Simulation summary

Cr2Ca3Si3O12 in Ia-3d; vdW-DF-cx; Cr spin magnetic moment m_s 2.39 μ_B
rock-salt CrN in Fm-3m; MS2; Cr spin magnetic moment m_s 2.24 μ_B; vs lab value: ordered moment 2.4 μB (for Cr, in the orthorhombic phase below the Néel point, by neutron diffraction)
SmCrO3 in Pnma; PBE+D3 (remark: 4f moments left out); Cr spin magnetic moment m_s 2.23 μ_B
chromium boride (Cr3B4) in Immm; RPBE; Cr spin magnetic moment m_s 0.00 μ_B
yttrium chromium oxide (YCrO4) in I41/amd; DFT-HSE06; Cr spin magnetic moment m_s 0.77 μ_B
spinel CdCr2Se4 in Fd-3m; DFT-PBE; Cr spin magnetic moment m_s 2.86 μ_B
Cr2SiO4 in Fddd; DFT-r2SCAN; Cr spin magnetic moment m_s 2.88 μ_B
magnesiochromite (Cr2MgO4); vdW-DF2; Cr spin magnetic moment m_s 2.39 μ_B; vs lab value: ordered moment 2.63 μB (for Cr, 4.2 K)
spinel CdCr2S4 in Fd-3m; MS2; Cr spin magnetic moment m_s 2.70 μ_B; vs lab value: ordered moment 3 μB (normal cubic spinel, single crystal, for Cr, 2 K, SQUID magnetometry)
CrOCl in Pmmn; revTPSS (remark: it relaxed far from the starting structure); Cr spin magnetic moment m_s 2.36 μ_B
A15 GaCr3 in Pm-3n; optB88-vdW; Cr spin magnetic moment m_s 0.00 μ_B
eskolaite (Cr2O3); DFT (LDA); Cr spin magnetic moment m_s 1.88 μ_B; vs lab value: ordered moment 2.8 μB (for Cr, 4.2 K)